First-principles data

Experimentally, unstrained CuGaO2 (rhombohedral delafossite, R-3m) has a highest zone-centre phonon of 729 cm⁻¹ (Raman spectroscopy). Calculations on 3R-CuGaO2 (ε_biax = -0.5% in the (10-10) plane) with PET-OMat-S+D3(BJ) (machine-learned potential) (remark: without LO-TO splitting) yield a top zone-centre optical mode of 706 cm-1.